{"compound": "Pb2RuNbO6", "space_group": "P4/mmm", "method": "MACE-MPA-0 (machine-learned potential)", "lowest q = 0 optical phonon frequency ν_opt (minus sign if imaginary) [1/cm]": -96.21}
{"compound": "monoclinic BaFe4O6", "space_group": "C2/m", "method": "DFT (r2SCAN)", "magnetic moment [μ_B/atom]": 0.0}
{"compound": "trigonal ZnMg2N2", "space_group": "P-3m1", "method": "hybrid DFT (HSE06)", "calculated minimum direct energy gap [eV]": 1.695}
{"compound": "CaSrSn2Se6", "space_group": "P4/mmm", "method": "vdW-DF", "remark": "doubtful: it includes the strain energy of another functional's geometry", "heat of formation [eV/atom]": -0.6}
{"compound": "TaAlB4", "space_group": "Pmmm", "method": "MACE-MPA-0 (machine-learned potential)", "average volume per atom [Å³/atom]": 9}
{"compound": "tetragonal Hg2SeTe", "space_group": "P-4m2", "system": "under uniaxial strain of -3% in the [001] direction", "method": "DFT-PBE", "average strain perpendicular to the loading direction [%]": 1.253}
{"compound": "tetragonal Mg2Co3Cu3C2", "space_group": "P-4m2", "system": "at 7.5 GPa", "method": "DFT (r2SCAN)", "volumetric strain [%]": -3.818}
{"compound": "fluorite-type SnO2", "method": "DFT (LDA)", "density [g/cm3]": 7.777, "mean nearest-neighbour distance [angstrom]": 2.186, "unit-cell parameter a [angstrom]": 5.049, "mean bond length between the Sn site and its 8 nearest neighbours [angstrom]": 2.186, "lab value": "SnO2 (cassiterite, P42/mnm): density = 6.99 g/cm³ (gem-quality mineral)"}
{"compound": "orthorhombic MgCo2O4", "space_group": "Pmmn", "system": "-2.4% (100) biaxial strain", "method": "DFT-PBE", "strain energy [meV atom⁻¹]": 12.38, "⟨σ_∥⟩ (tension positive) [GPa]": -8.704}
{"compound": "monoclinic MoWO4", "space_group": "Pc", "method": "DFT-PBE", "heat of formation [eV/atom]": -1.6}
{"compound": "L12 TaCo3", "system": "+1.5% (110) biaxial strain", "method": "optB88-vdW", "average volume per atom [Å³/atom]": 12, "lab value": "unstrained TaCo3 (Pm-3m): volume = 12.36 Å³/atom (diffraction)"}
{"compound": "GeSiO4", "space_group": "P21/c", "system": "+0.5% uniaxial strain along [100]", "method": "DFT-PBE", "d_max from O to its first coordination shell [angstrom]": 1.916, "average strain perpendicular to the loading direction [%]": -0.127}
{"compound": "triclinic Si3GeN4SeO", "space_group": "P1", "system": "+1.5% (100) biaxial strain, out-of-plane dimension fixed", "method": "DFT-PBE", "remark": "doubtful", "directional harmonic mean hole mass ⟨1/m_h*⟩⁻¹ [m₀]": 3.410}
{"compound": "rocksalt NbC", "system": "with the lattice vectors of NbN", "method": "DFT-PBE", "remark": "without LO-TO splitting", "highest Γ-point phonon frequency [1/cm]": 561, "lab value": "unstrained NbC (Fm-3m): zone-centre TO phonon = 17 THz (zone-centre optical mode, TO and LO not distinguished)"}
{"compound": "hcp Ag", "space_group": "P63/mmc", "system": "-1% biaxial strain in the (0001) plane", "method": "DFT (LDA)", "lowest q = 0 optical phonon frequency ν_opt (minus sign if imaginary) [1/cm]": 72.69}
{"compound": "tetragonal ScGaAl2N4", "space_group": "P4mm", "system": "under uniaxial strain of -2% in the [100] direction", "method": "DFT-PBE", "cell parameter along the c axis [angstrom]": 8.505, "density [g/cm3]": 4.881, "mean nearest-neighbour distance [angstrom]": 2.031, "shortest Ga–X distance (X in the first shell) [angstrom]": 2.060, "d_max from Ga to its first coordination shell [angstrom]": 2.342, "average strain perpendicular to the loading direction [%]": 0.395}
{"compound": "MoTe2", "system": "two-dimensional (2D) nanosheet, uniaxial strain of -1.6% in the sheet plane, transverse to the shortest primitive vector", "method": "DFT-PBEsol", "ionization potential [eV]": 4.9}
{"compound": "InBN2", "space_group": "P3m1", "method": "DFT-PBEsol", "remark": "doubtful", "total (electronic + ionic) dielectric constant": 24}
{"compound": "tetragonal MgZnTe2", "space_group": "P-4m2", "method": "DFT-PBE", "density [g/cm3]": 4.479, "mean nearest-neighbour distance [angstrom]": 2.724, "unit-cell parameter a [angstrom]": 4.474, "cell parameter along the c axis [angstrom]": 6.388, "mean bond length between the Mg site and its 4 nearest neighbours [angstrom]": 2.801}
{"compound": "Au2AgSn", "space_group": "P-6m2", "system": "+1.6% biaxial strain in the (0001) plane", "method": "DFT (r2SCAN)", "DOS near E_F (about ±0.2 eV) [states/eV per atom]": 0.489, "mean Fermi speed [10⁵ m/s]": 7.846, "strain energy [meV atom⁻¹]": 2.964, "⟨σ_∥⟩ (tension positive) [GPa]": 1.122}
{"compound": "tetragonal Ca3Cu2O4Cl2", "space_group": "I4/mmm", "system": "under uniaxial strain of -1.2% in the [001] direction", "method": "PET-OMat-S (machine-learned potential)", "average volume per atom [Å³/atom]": 15}
{"compound": "3C-GeC", "method": "DFT-PBEsol", "average volume per atom [Å³/atom]": 12}
{"compound": "orthorhombic InGaAsP", "space_group": "Pmm2", "method": "hybrid DFT (HSE06)", "calculated band-gap energy [eV]": 0.9}
{"compound": "tetragonal Sn2CuO3", "space_group": "P4/nmm", "method": "DFT (LDA)", "DOS near E_F (about ±0.4 eV) [states/eV per atom]": 0.222}
{"compound": "monoclinic WTiV2S8", "space_group": "C2/m", "method": "DFT-PBE", "heat of formation [eV/atom]": -0.7}
{"compound": "orthorhombic Pt2AgZn", "space_group": "Pmmm", "method": "PET-MAD-S 1.6 (machine-learned potential)", "remark": "without LO-TO splitting", "highest Γ-point phonon frequency [1/cm]": 189}
{"compound": "rhombohedral In5NP2As2", "space_group": "R3m", "method": "PET-OMAD-S (machine-learned potential)", "average volume per atom [Å³/atom]": 24}
{"compound": "orthorhombic FeCoB2", "space_group": "Imma", "method": "DFT-PBEsol", "density [g/cm3]": 7.366, "mean nearest-neighbour distance [angstrom]": 1.946, "unit-cell parameter a [angstrom]": 2.880, "unit-cell parameter b [angstrom]": 2.933, "cell parameter along the c axis [angstrom]": 14.56, "mean bond length between the Co site and its 7 nearest neighbours [angstrom]": 2.104}
{"compound": "tetragonal MoCu", "space_group": "P4/nmm", "method": "DFT-PBE", "calculated band-gap energy [eV]": 0.0}
{"compound": "Ag2AuAl", "space_group": "P3m1", "system": "at 2.5 GPa", "method": "LDA (VWN)", "calculated band-gap energy [eV]": 0.0}
{"compound": "cubic Cu", "space_group": "Fm-3m", "method": "RPBE", "DOS near E_F (about ±0.2 eV) [states/eV per atom]": 0.300, "mean Fermi speed [10⁵ m/s]": 11.18}
{"compound": "monoclinic Hf2NbNiSi4", "space_group": "Pm", "method": "LAK", "DOS near E_F (about ±0.2 eV) [states/eV per atom]": 0.439}